Compound	Symmetry	System	Functional	Remark	Result	measured
Heusler Cu$_{2}$TiIn	Fm$\bar{3}$m, #225	(210) facet	DFT (r2SCAN)	-	work function 4.2 eV	-
TiV$_{4}$O$_{12}$	P2$_{1}$3, #198	-	DFT (r2SCAN)	-	volume 16 Å³/atom	-
Ta41Sb8Se8	P4/mmm	-	DFT (r2SCAN)	-	formation energy -0.2 eV/atom	-
Fr$_{2}$Sr$_{2}$Ta$_{3}$O$_{10}$	I4/mmm, #139	-	r2SCAN+rVV10	-	density 8.33 g/cm³; energy above competing phases 3 meV/atom; states at Fermi level 0.15 per eV per atom	-
Ag$_{4}$Mg$_{8}$Ga$_{3}$SbSe$_{16}$	P$\bar{4}$m2, #115	-	HSEsol	-	formation energy -0.9 eV/atom	-
PtZn$_{2}$	Cmmm, #65	-	r2SCAN+rVV10	-	formation energy -0.5 eV/atom	-
GaZr2CS2	P-3m1	(0001) surface, slab: large	RPBE	-	adsorption energy of O by RPBE 1.07 eV	-
Sc2WRe3	P63/mmc	(10-10) surface	DFT (r2SCAN)	-	surface energy 2.7 J/m2	-
chalcopyrite BeSiAs$_{2}$	-	-	hybrid DFT (HSE06)	-	volume 19 Å³/atom	-
ordered In0.25Ga0.25Al0.5Sb	I-42m, #121	interstitial H atom	r2SCAN, against HSE06's band edges	-	defect's donor level, below the conduction-band bottom 0.67 eV; defect's acceptor level, above the valence-band top 0.53 eV; defect's deepest level, from the nearer band edge 0.53 eV; formation energy of interstitial H⁺ at the valence-band top 1.38 eV	-
Y$_{2}$NiSn$_{6}$	Cmmm, #65	(131) facet, no spin	DFT (r2SCAN)	-	surface energy 0.9 J/m2	-
Sc4Hf5Ge8Se24	Cm	-	r2SCAN+D4	-	density 5.77 g/cm³; energy above competing phases 38 meV/atom	-
KSr$_{4}$GdYAl(BO$_{3}$)$_{6}$	P1, #1	-	DFT (r2SCAN)	-	theoretical band gap 4.1 eV	-
Ba3IF5	P4/nmm	-	DFT (r2SCAN)	-	electronic permittivity by r2SCAN 2.71	-
Bi$_{2}$OF$_{4}$	Cmcm, #63	-	DFT (r2SCAN)	-	net magnetic moment 0.0 μB/atom	-
PbHfS$_{3}$	Pnma, #62	-	HSEsol	-	theoretical least direct gap 1.79 eV; density 7.15 g/cm³; energy above competing phases 47 meV/atom	density 6.84 g/cm³ (orthorhombic, X-ray density)
Li3Ge	R-3m	-	DFT (r2SCAN)	-	density 2.59 g/cm³; energy above competing phases -1 meV/atom; cohesive energy 2.53 eV/atom; states at Fermi level 0.15 per eV per atom	-
CuInZrS$_{3}$	Cmcm, #63	(010) facet	DFT (r2SCAN)	-	ionization energy 4.7 eV	-
RuVO2F6	Amm2	-	hybrid DFT (HSE06)	-	theoretical least direct gap 2.59 eV; theoretical band gap with spin-orbit coupling 2.55 eV	-
Pt$_{8}$Be	I4/mmm, #139	-	DFT (r2SCAN)	-	net magnetic moment 0.0 μB/atom	-
Ni$_{2}$Mn$_{2}$Th$_{5}$N$_{9}$	Immm, #71	-	r2SCAN+rVV10	-	largest atomic moment 2.61 μB; magnetisation 0.00 T; size of the spin polarisation at Fermi level 0.00 %; lead of parallel spins over the best other order -124 meV per magnetic atom	-
Co2Ni3Pt6	I4/mmm	(1011) surface	PET-MAD, on structures that it relaxed and DFT didn't	on (1 0 11), O next to Co, H to Pt	barrier to splitting gaseous H2O by a learned potential, which relaxed the structures 0.08 eV; barrier to splitting adsorbed H2O by a learned potential, which relaxed the structures 0.77 eV; transition-state energy for splitting H2O by a learned potential, which relaxed the structures 0.08 eV; energy of H2O's fragments side by side by a learned potential, which relaxed the structures -0.55 eV	-
NaSr$_{2}$LuHfO$_{6}$	Cc, #9	-	DFT (r2SCAN)	-	net magnetic moment 0.0 μB/atom	-
Ac$_{2}$O$_{3}$	Pnma, #62	(101) facet	r2SCAN+rVV10	-	ionization energy 4.8 eV	-
MnAlI$_{3}$	R$\bar{3}$, #148	(0001) facet	r2SCAN+U+rVV10	-	surface energy 0.1 J/m2	-
antiperovskite Mn$_{3}$SnN	-	-	DFT (r2SCAN)	the magnetic order is undecided	largest atomic moment 3.19 μB; magnetisation 0.00 T; size of the spin polarisation at Fermi level 0.00 %; lead of parallel spins over the best other order -195 meV per magnetic atom	ordered moment 2.5 μB (powder, for Mn, 250 K, neutron diffraction), saturation moment per atom 0.396 μB (perovskite, ferromagnetic, per Mn atom)
TlBe$_{31}$PTe$_{31}$	Cm, #8	-	DFT (r2SCAN)	-	net magnetic moment 0.0 μB/atom	-
Pt$_{5}$AgSn$_{2}$	P4/mmm, #123	-	DFT (r2SCAN)	-	formation energy -0.3 eV/atom	-
RaZrO3	Pm-3m	-	r2SCAN+rVV10	-	volume 15 Å³/atom	-
AlTi$_{4}$Ge$_{2}$AsO$_{16}$	Pmma, #51	(001) facet	HSE06, as a correction to r2SCAN	-	ionisation energy by HSE06 8.78 eV; electron affinity by HSE06 5.98 eV	-
Y$_{2}$Hf$_{4}$Ga$_{3}$N$_{3}$	Cmcm, #63	-	DFT (r2SCAN)	-	net magnetic moment 0.0 μB/atom	-
Mg$_{2}$CdTeSe$_{2}$	Cmc2$_{1}$, #36	-	hybrid DFT (HSE06)	-	theoretical least direct gap 2.82 eV; theoretical band gap with spin-orbit coupling 2.63 eV	-